First-principles data

Sr2ZnO3 (Pnma), -1% biaxial strain in the (100) plane by PBE0 => calculated minimum direct band gap 5.106 eV
NaRb2TlF6 (sodium rubidium thallium fluoride) (#148), -2.25% biaxial strain in the (0001) plane by DFT-PBEsol (remark: without LO-TO splitting) => ω_max(Γ) 478 cm-1
Mg4SnSe2Te3 (#160), +2% biaxial strain in the (0001) plane, other dimensions held by DFT-r2SCAN (remark: without LO-TO splitting) => ω_max(Γ) 278 cm-1
Nb3MoW2Ru3Ni3 (#2) by vdW-DF2 (remark: doubtful: it includes the strain energy of another functional's geometry) => formation energy from the elements -0.02 eV atom⁻¹
CuSiAsTe (#160) by DFT-PBEsol => softest optical mode frequency at q = 0 (negative if unstable) 50.54 cm-1
La2Pd2O3N (#69) by DFT-PBEsol => calculated energy gap 0.00 eV
intermetallic VMnGa2 (#216) by HISS (remark: doubtful: a missing or small moment may come from starting with too little spin, or none; without LO-TO splitting) => ω_max(Γ) 251 cm-1
wurtzite GaAs (#186), +3% biaxial strain in the (11-20) plane by DFT-HSE06 => volume per atom 24.0 Å³/atom [experimental value: unstrained GaAs (F-43m): volume = 22.59 Å³/atom (diffraction)]
intermetallic ZrAuIn (#186) by DFT-r2SCAN => a 4.592 Å, cell length c 6.924 Å, mass density 10.59 g/cm3, mean NN distance 2.785 Å
SrLaSi2 (Cmcm) by HISS => density of electronic states g(E) within roughly 0.2 eV on either side of the Fermi level 0.484 states/eV per atom
Ga4P2AsSb (#82) by DFT-PBEsol => bulk elastic modulus 71 GPa
VB2 (vanadium boride) (#166), on the lattice of WB2 by r²SCAN-L => density of electronic states g(E) within roughly 0.2 eV on either side of the Fermi level 0.578 states/eV per atom, average electron speed at the Fermi level 3.758 10⁵ m/s
Sc2SeTe (#166) by RPA@r²SCAN => formation energy from the elements -1.51 eV atom⁻¹
2H-MoTe2 (#194), at 1 GPa by r²SCAN+rVV10 => volume per atom 25.1 Å³/atom [experimental value: MoTe2 (P63/mmc) at ambient pressure: volume = 24.96 Å³/atom (diffraction)]
ZrRuNiZn (F-43m) by optB88-vdW => volume per atom 15.0 Å³/atom
BaYBS4 (#12) by DD-RSH-CAM+SOC => calculated energy gap 3.08 eV
ZnCd3STe3 (#156) by DFT (LDA) => formation energy from the elements -0.37 eV atom⁻¹
GeSn10C (#156) by DFT-PBEsol => volume per atom 30.6 Å³/atom
Fe3Al (Fm-3m), +2% biaxial strain in the (001) plane, other dimensions held by r²SCAN+SOC => net magnetic moment μ 1.92 μB per atom [experimental value: unstrained Fe3Al (Fm-3m): saturation moment per atom = 1.3 μB]
cubic diamond (C), +2.4% uniaxial strain along [111], other dimensions held by DFT-PBEsol => ΔE vs. the undeformed cell 11.43 meV atom⁻¹, axial stress under uniaxial loading (tensile positive) 26.99 GPa
LaMnSbO6 (#149), -3% biaxial strain in the (10-10) plane, other dimensions held by DFT-r2SCAN (remark: without LO-TO splitting) => ω_max(Γ) 736 cm-1
geikielite (MgTiO3) (#148) by vdW-DF-cx => calculated minimum direct band gap 3.640 eV [experimental value: band gap = 3.7 eV (geikielite)]
In2Al4N3As3 (P3m1), on the lattice of Ga2Al4N3As3 by DFT-HSE06 => calculated energy gap 0.00 eV
Pt3Si (I4/mcm) by r²SCAN+SOC => density of electronic states g(E) within roughly 0.4 eV on either side of the Fermi level 0.329 states/eV per atom